Calculations on Ti4CN3 [Pm-3m] with PBEsol yield a cell parameter a of 4.224 Å, a density ρ of 5.409 g/cc and an average distance from each atom to its closest neighbor of 2.112 Å.

Calculations on SrZn2P2 [P-3m1] with PBEsol yield a cell parameter a of 4.049 Å, a lattice constant c of 7.024 Å, a density ρ of 4.667 g/cc and an average distance from each atom to its closest neighbor of 2.552 Å. When it is measured, a = 4.1 Å (powder, Guinier X-ray diffraction).

Calculations on NaSbF6 [Fm-3m] with r2SCAN yield a cell parameter a of 8.274 Å, a density ρ of 3.034 g/cc, an average distance from each atom to its closest neighbor of 1.936 Å, a smallest first-neighbour distance of fluorine of 1.892 Å and a largest F–ligand distance in the first coordination shell of 1.892 Å. As measured, it has a = 8.184 Å (powder X-ray diffraction).

With PBEsol, we obtain for cubic Ag2O [Pn-3m] a cell parameter a of 4.704 Å, a density ρ of 7.396 g/cc, an average distance from each atom to its closest neighbor of 2.037 Å and an average distance from Ag to its 2 nearest neighbors of 2.037 Å. In the lab, it shows a = 4.7 Å (diffraction) and a density of 7.14 g/cm³ (cubic, 289.65 K).

With PBEsol, we obtain for Nb2C [P-3m1] a cell parameter a of 3.110 Å, a lattice constant c of 4.947 Å, a density ρ of 7.927 g/cc, an average distance from each atom to its closest neighbor of 2.180 Å, a smallest first-neighbour distance of niobium of 2.180 Å and a largest Nb–ligand distance in the first coordination shell of 2.180 Å. In the lab, Nb2C (P-3m1) shows a = 3.122, c = 4.964 Å (Mo2C type) and a density of 7.85 g/cm³ (Mo2C type, x-ray).

Calculations on BaGaGeH [P3m1] with PBEsol yield a cell parameter a of 4.309 Å, a lattice constant c of 5.080 Å, a density ρ of 5.706 g/cc and an average distance from each atom to its closest neighbor of 2.138 Å. When it is measured, a = 4.334, c = 5.189 Å (diffraction).

Calculations on 2H delafossite CuInO2 with PBEsol yield a cell parameter a of 3.310 Å, a lattice constant c of 11.54 Å, a density ρ of 6.380 g/cc and an average distance from each atom to its closest neighbor of 1.915 Å.

Calculations on hcp Y [P63/mmc] with PBEsol yield a cell parameter a of 3.598 Å, a lattice constant c of 5.597 Å, a density ρ of 4.706 g/cc, an average distance from each atom to its closest neighbor of 3.485 Å, a smallest first-neighbour distance of yttrium of 3.485 Å and a largest Y–ligand distance in the first coordination shell of 3.598 Å. As measured, it has a = 3.67 Å (hcp, 99.5% pure) and a density of 4.475 g/cm³ (hcp, 293 K).

Calculations on Na3As-type Li3P (biaxially strained by +1% in the (11-20) plane) with PBEsol (remark: doubtful) yield a cell parameter a of 4.227 Å, a lattice constant c of 7.576 Å, an average distance from each atom to its closest neighbor of 2.470 Å, a smallest first-neighbour distance of lithium of 2.428 Å and a largest Li–ligand distance in the first coordination shell of 2.764 Å. Measurements on unstrained Li3P (Na3As type, P63/mmc) find a = 4.273 Å.

With PBEsol, we obtain for GaAl2N3 [P3m1] (-2% biaxial strain in the (0001) plane) a cell parameter a of 3.063 Å, a lattice constant c of 7.718 Å, a density ρ of 4.389 g/cc, an average distance from each atom to its closest neighbor of 1.885 Å, a smallest first-neighbour distance of aluminum of 1.878 Å and a largest Al–ligand distance in the first coordination shell of 1.892 Å.

Calculations on half-Heusler TiNiSi with PBEsol yield a cell parameter a of 5.515 Å, a density ρ of 5.331 g/cc, an average distance from each atom to its closest neighbor of 2.388 Å, a smallest first-neighbour distance of titanium of 2.388 Å and a largest Ti–ligand distance in the first coordination shell of 2.388 Å.

Calculations on zinc blende HgSe [F-43m] (external pressure of 6 GPa) with r2SCAN yield a cell parameter a of 6.000 Å, a density ρ of 8.596 g/cc, an average distance from each atom to its closest neighbor of 2.598 Å, a smallest first-neighbour distance of mercury of 2.598 Å, a largest Hg–ligand distance in the first coordination shell of 2.598 Å and a ΔV/V0 of -9.047 %. As measured, HgSe (zincblende, F-43m) at ambient pressure has a = 6.084 Å (298 K) and a density of 8.24 g/cm³ (calculated from unit cell).

Calculations on In2NAs [P-4m2] with r2SCAN yield a cell parameter a of 3.928 Å, a lattice constant c of 5.537 Å, a density ρ of 6.194 g/cc and an average distance from each atom to its closest neighbor of 2.334 Å.

Calculations on chalcopyrite CuTlSe2 with r2SCAN yield a cell parameter a of 5.892 Å, a lattice constant c of 11.85 Å, a density ρ of 6.878 g/cc and an average distance from each atom to its closest neighbor of 2.488 Å. Experimentally, CuTlSe2 (I-42d) has a = 5.844, c = 11.65 Å (chalcopyrite, 298 K, low-temperature form) and a density of 7.11 g/cm³ (chalcopyrite, low-temperature form).

Calculations on CaAl2Si2-type BaCd2As2 with PBEsol yield a cell parameter a of 4.507 Å, a lattice constant c of 7.620 Å, a density ρ of 6.344 g/cc and an average distance from each atom to its closest neighbor of 2.840 Å. Measurements on it find a = 4.516 Å (powder, Guinier X-ray diffraction).

Calculations on CdAs2 [I4122] (external pressure of 0.5 GPa) with PBEsol yield a cell parameter a of 7.918 Å, a lattice constant c of 4.668 Å, a density ρ of 5.952 g/cc, an average distance from each atom to its closest neighbor of 2.528 Å, a smallest first-neighbour distance of cadmium of 2.681 Å and a largest Cd–ligand distance in the first coordination shell of 2.681 Å. When CdAs2 (I4122) at ambient pressure is measured, a = 7.954, c = 4.678 Å and the density is 5.8 g/cm³ (directly measured).

Calculations on tetragonal perovskite PbTiO3 with r2SCAN yield a cell parameter a of 3.866 Å, a density ρ of 7.709 g/cc and an average distance from each atom to its closest neighbor of 1.994 Å. Measurements on it find a = 3.899, c = 4.153 Å (tetragonal perovskite, 298 K) and a density of 8.014 g/cm³ (perovskite, from unit-cell volume).

Calculations on D022 NbPd3 [I4/mmm] with PBEsol yield a cell parameter a of 3.878 Å, a lattice constant c of 7.963 Å, a density ρ of 11.43 g/cc, an average distance from each atom to its closest neighbor of 2.742 Å, a smallest first-neighbour distance of palladium of 2.742 Å and a largest Pd–ligand distance in the first coordination shell of 2.779 Å. As measured, it has a = 3.87, c = 7.96 Å (diffraction).

Calculations on B2PSb [P-4m2] (external pressure of 2 GPa) with PBEsol yield a cell parameter a of 3.415 Å, a lattice constant c of 4.896 Å, a density ρ of 5.071 g/cc, an average distance from each atom to its closest neighbor of 2.055 Å, a smallest first-neighbour distance of antimony of 2.208 Å and a largest Sb–ligand distance in the first coordination shell of 2.208 Å.

With PBEsol, we obtain for rock salt CdO (external pressure of 6 GPa) a cell parameter a of 4.649 Å, a density ρ of 8.490 g/cc, an average distance from each atom to its closest neighbor of 2.324 Å, a smallest first-neighbour distance of cadmium of 2.324 Å, a largest Cd–ligand distance in the first coordination shell of 2.324 Å and a ΔV/V0 of -3.670 %. In experiments on CdO (Fm-3m) at ambient pressure, the density is 8.15 g/cm³ (293 K, crystalline). In experiments on CdO (cubic, Fm-3m) at ambient pressure, a = 4.695 Å.

With PBEsol, we obtain for AlAs a cell parameter a of 5.679 Å, a density ρ of 3.695 g/cc, an average distance from each atom to its closest neighbor of 2.459 Å, a smallest first-neighbour distance of aluminum of 2.459 Å and a largest Al–ligand distance in the first coordination shell of 2.459 Å. When it is measured, a = 5.66 Å (cubic, single crystal, 300 K) and the density is 3.76 g/cm³ (cubic, 300 K).

With PBEsol, we obtain for ordered Mg0.5Zn0.5O [P-6m2] (biaxially strained by +1% in the (0001) plane) a cell parameter a of 3.510 Å, a lattice constant c of 4.244 Å, a density ρ of 4.463 g/cc, an average distance from each atom to its closest neighbor of 2.026 Å, a smallest first-neighbour distance of oxygen of 2.026 Å and a largest O–ligand distance in the first coordination shell of 2.122 Å.

Calculations on L12 ScGa3 with PBEsol yield a cell parameter a of 4.054 Å, a density ρ of 6.334 g/cc and an average distance from each atom to its closest neighbor of 2.867 Å. Experiment gives ScGa3 (Pm-3m) a = 4.092 Å (cubic AuCu3-type, powder X-ray diffraction).

Calculations on ordered Ta0.5Nb0.5C [P-6m2] with r2SCAN yield a cell parameter a of 3.696 Å, a lattice constant c of 4.427 Å, a density ρ of 9.441 g/cc and an average distance from each atom to its closest neighbor of 2.134 Å.